Computed values

Q: What does HSE06 hybrid DFT give for Cs2Ge2IBr5 (space group Pm, #6)?
A: The theoretical energy gap is 1.26 eV.

Q: What does r2SCAN meta-GGA give for KCu3Te2 (space group P-1)?
A: The theoretical energy gap is 0.56 eV.

Task: estimate the HSE06 hybrid DFT result for Si4O5(PO4)2 (space group P-1, #2).
Answer: theoretical energy gap 7.44 eV

Q: What does DD-r2SCANH with spin-orbit coupling give for β-TeO3?
A: The theoretical energy gap is 3.74 eV.
When it is measured, the band gap is 3.25 eV (VF3-type rhombohedral (phase I, beta-TeO3), powder).

Task: estimate the HSE06 hybrid DFT result for PbMnTeI2 (space group P3m1, #156).
Answer: theoretical energy gap 2.09 eV

Q: What does HSE06 hybrid DFT give for SbAsTe2I2 (space group P3m1)?
A: The theoretical energy gap is 1.05 eV.

Task: estimate the HSE06 hybrid DFT result for InSeF (space group C2/m).
Answer: theoretical energy gap 1.86 eV

Task: estimate the r2SCAN meta-GGA result for Lu2Zn3P4 (space group P63/mmc, #194).
Answer: theoretical energy gap 0.13 eV

Q: What does GW (G₀W₀@r2SCAN) give for NaCaSb (space group P63/mmc)?
A: The theoretical energy gap is 0.99 eV.

Q: What does r2SCAN meta-GGA give for InSbF6 (space group R-3, #148)?
A: The theoretical energy gap is 3.64 eV.

Task: estimate the HSE06 hybrid DFT result for KHCO2 (space group Imm2).
Answer: theoretical energy gap 6.74 eV

Q: What does HSE06 hybrid DFT give for Ge2Sb2Se3S2 (space group P-3m1)?
A: The theoretical energy gap is 0.88 eV.

Task: estimate the HSE06 hybrid DFT result for ordered Zr0.5Ti0.5Se2 (space group P2/c, #13).
Answer: theoretical energy gap 0.52 eV

Q: What does r2SCAN+rVV10 give for Cs2Te2 (space group Immm, #71)?
A: The theoretical energy gap is 1.03 eV.

Task: estimate the DD-r2SCANH with spin-orbit coupling result for CaSnSiO5 (space group C2/c).
Answer: theoretical energy gap 7.13 eV

Q: What does HSE06 hybrid DFT give for LiBC (space group P63/mmc, #194)?
A: The theoretical energy gap is 1.60 eV.

Q: What does HSE06 hybrid DFT give for CsKPdI6 (space group F-43m, #216)?
A: The theoretical energy gap is 0.72 eV.

Task: estimate the HSE06 hybrid DFT result for Li2VO2N (space group Imm2, #44).
Answer: theoretical energy gap 3.68 eV

Q: What does DFT (PBEsol) give for YRuSn2 (space group Cmcm, #63)?
A: The theoretical energy gap is 0.00 eV.

Q: What does HSE06 hybrid DFT give for SrZr(BO3)2 (space group R-3, #148)?
A: The theoretical energy gap is 6.49 eV.

Q: What does HSE06 hybrid DFT give for RbClF2 (space group R-3m)?
A: The theoretical energy gap is 5.38 eV.

Q: What does DFT (PBEsol) give for Li2Zn2Mo3N6 (space group P3m1, #156)?
A: The theoretical energy gap is 0.39 eV.

Task: estimate the r2SCAN+rVV10 result for NaIrS2 (space group P-3m1, #164).
Answer: theoretical energy gap 1.42 eV

Q: What does DFT (PBEsol) give for NaBH3 (space group C2/m, #12)?
A: The theoretical energy gap is 4.58 eV.